When tetragonal Ge3Ru2 (P-4c2) is calculated with r2SCAN+rVV10, the cell volume per atom is 15 Å^3/atom. As measured, Ge3Ru2 (P-4c2) has a volume of 14.76 Å³/atom (diffraction).

We ran r2SCAN+rVV10 on rhombohedral Cd5S4Te (R3m) and found that its cell volume per atom is 27 Å^3/atom.

When Ruddlesden-Popper NaO4TiY (Pbcm) is calculated with r2SCAN, the cell volume per atom is 12 Å^3/atom.

We ran r2SCANh on anatase titanium dioxide (I4_1/amd) and found that its cell volume per atom is 11 Å^3/atom. In experiments on it, the volume is 11.35 Å³/atom (298 K, diffraction).

We ran r2SCAN+rVV10 on monoclinic In3S6Sc (Pm) and found that its cell volume per atom is 24 Å^3/atom.

We ran r2SCAN+rVV10 on monoclinic AgAsS2 and found that its cell volume per atom is 21 Å^3/atom. As measured, AgAsS2 (C2/c) has a volume of 20.81 Å³/atom (diffraction).

When monoclinic Sm5Tl2 (C2/c) is calculated with r2SCAN, the cell volume per atom is 30 Å^3/atom.

When rhombohedral Ga4HgSb4Te (R3m) is calculated with r2SCAN, the cell volume per atom is 30 Å^3/atom.

When cubic IrLaSi (P2_13) is calculated with r2SCAN, the cell volume per atom is 22 Å^3/atom. Experimentally, it has a volume of 21.47 Å³/atom (diffraction).

We ran r2SCAN+U on KFeF4 (Cmcm) and found that its cell volume per atom is 15 Å^3/atom. Experimentally, KFeF4 (Pmn21) has a volume of 15.11 Å³/atom (diffraction).

When ZrTeSe (P3m1) is calculated with HSE06, the cell volume per atom is 31 Å^3/atom.

We ran r2SCAN+rVV10 on monoclinic Cd7Cu16S16Sn8Te16W (Cm) and found that its cell volume per atom is 25 Å^3/atom.

We ran r2SCAN on orthorhombic B2W3 (Fddd) and found that its cell volume per atom is 12 Å^3/atom.

When monoclinic N2SiSr (P2_1/c) is calculated with r2SCAN+rVV10, the cell volume per atom is 14 Å^3/atom. Experimentally, N2SiSr (P21/c) has a volume of 13.81 Å³/atom (diffraction).

When triclinic Ca7O32SnZn24 (P1) is calculated with B3LYP, the cell volume per atom is 14 Å^3/atom.

When Ga4Al4SnSb6Te (F-43m) (no spin) is calculated with r2SCAN+rVV10, the cell volume per atom is 29 Å^3/atom.